DFT results

* MnIr₂Al₃ (space group P4/mmm): PET-OMat-S (machine-learned potential) formation energy -0.7 eV/atom
* Mo7Ir (space group Pm-3): r2SCAN phonon-limited resistivity at 300 K 32 μΩ cm
* Ta₄Mo₃ (space group P6/mmm): TM volume 17 Å³/atom
* GaAlB₃N₅ (space group R3m), (0001)-plane biaxial strain: +1.5%: r2SCAN volume 8 Å³/atom
* LaCdZnAl2 (space group I-4m2): r²SCAN+D4 volume 21 Å³/atom
* TiRhAl (space group P63/mmc): HISS volume 14 Å³/atom
* Mo₂GaC (space group C2/m): OFR2 density of states within about 0.2 eV of the Fermi level 0.908 states/eV per atom, mean Fermi velocity 3.431 10⁵ m/s
* Ti₃Ag (space group P6₃/mmc): HSE06 volume 17 Å³/atom; vs experimental value: Ti3Ag (P4/mmm): volume 17.31 Å³/atom (diffraction)
* PtTe2 (space group Pnnm): PBEsol lowest optical phonon at the zone centre (negative if imaginary) 24.73 cm⁻¹
* MgCdVO₄ (space group Cm): OFR2 (remark: doubtful) hole mass (harmonic mean over directions) 4.369 m_e
* SnGe3Si6 (space group Imm2): PBEsol bulk modulus 79 GPa
* LaAuSe₂ (space group C2/m): optB86b-vdW volume 29 Å³/atom
* Ga₂STe₂ (space group Imm2), under 6 GPa pressure: PBEsol lowest optical phonon at the zone centre (negative if imaginary) 57.11 cm⁻¹
* Mo₃Rh₂Ni (space group P-6m2): HSE06 density of states within about 0.2 eV of the Fermi level 0.705 states/eV per atom
* ordered InP₀.₅Sb₀.₅ (space group R3m), under 6 GPa pressure: r2SCAN volume 28 Å³/atom
* ordered Mg₀.₅Hg₀.₅O (space group R-3m): HSE06 calculated band gap 3.2 eV
* MoPd₄ (space group R-3m), (0001)-plane biaxial strain: +1.5%: r2SCAN (remark: without LO-TO splitting) highest zone-center phonon frequency 240 cm-1
* potassium hydride (space group Pm-3m), in the RbH lattice: HSE06 calculated band gap 2.9 eV
* Nb₄RuAlC₂ (space group P-6m2): HSE06 volume 14 Å³/atom
* CoNiTe₂O₂ (space group P4mm), under biaxial strain of +2.4% in the (001) plane, other dimensions fixed: TASK calculated band gap 0.0 eV
* TiPd₇ (space group I4/mmm), (100)-plane biaxial strain: -1.2%: EAM (force field) (remark: without LO-TO splitting) highest zone-center phonon frequency 255 cm-1
* PbZnS₂ (space group Pmn2₁), under 1 GPa pressure: MACE-MPA-0 (machine-learned potential) volume 26 Å³/atom
* CaIrGe2 (space group R-3m), on the lattice of SrIrGe2: r2SCAN density of states within about 0.2 eV of the Fermi level 0.583 states/eV per atom, mean Fermi velocity 4.235 10⁵ m/s
* Ga₄N₃As (space group Cm): r²SCAN+SOC volume 14 Å³/atom